yttrium sulfide (Fddd, no. 70), (001) in-plane biaxial strain of -2% | DFT-r2SCAN | V/N 25.3 Å³/atom; vs experiment: unstrained Y2S3 (P21/m): volume 23.57 Å³/atom (293 K, diffraction)
Au2ZnO4 (Fd-3m) | DFT-r2SCAN | density ρ 9.587 g/cm³ | average nearest-neighbour interatomic distance 2.068 angstrom | a 8.984 angstrom
SrVAsO6 (P312, no. 149) | RPA@r2SCAN | ΔE_f -2.30 eV atom⁻¹
CaAgAs (P-6m2, no. 187) | SevenNet-l3i5 (machine-learned potential) | isotropic shear modulus μ (Hill approximation) 15.42 GPa | Hill Young's modulus E_H 41.84 GPa | E − E(P63mc) 77.79 meV per atom | Poisson's ratio (Voigt–Reuss–Hill average) 0.356 | polycrystalline longitudinal sound velocity 3.645 km s⁻¹ | isotropic aggregate V_S 1.723 km s⁻¹
ScAlSi2 (P-3m1, no. 164) | AM05 (remark: doubtful: it includes the strain energy of another functional's geometry) | ΔE_f -0.37 eV atom⁻¹
Mg2LaTaO6 (R-3, no. 148), under uniaxial strain of +3% in the [11-20] direction | DFT-HSE06 (remark: doubtful) | m_h* (harmonic average over directions) 2.477 m_e
VPtTe4 (P2/m, no. 10), same cell size and shape as TaPtTe4 | r2SCAN+rVV10 | density of states N(E) averaged over approximately E_F ± 0.2 eV 0.455 states/eV per atom | spin polarization ratio near the Fermi energy 24.69 % | maximum site-projected spin moment 1.875 μ_B
Pd2F5 (C2/c) | DFT-r2SCAN | density of states N(E) averaged over approximately E_F ± 0.4 eV 0.452 states/eV per atom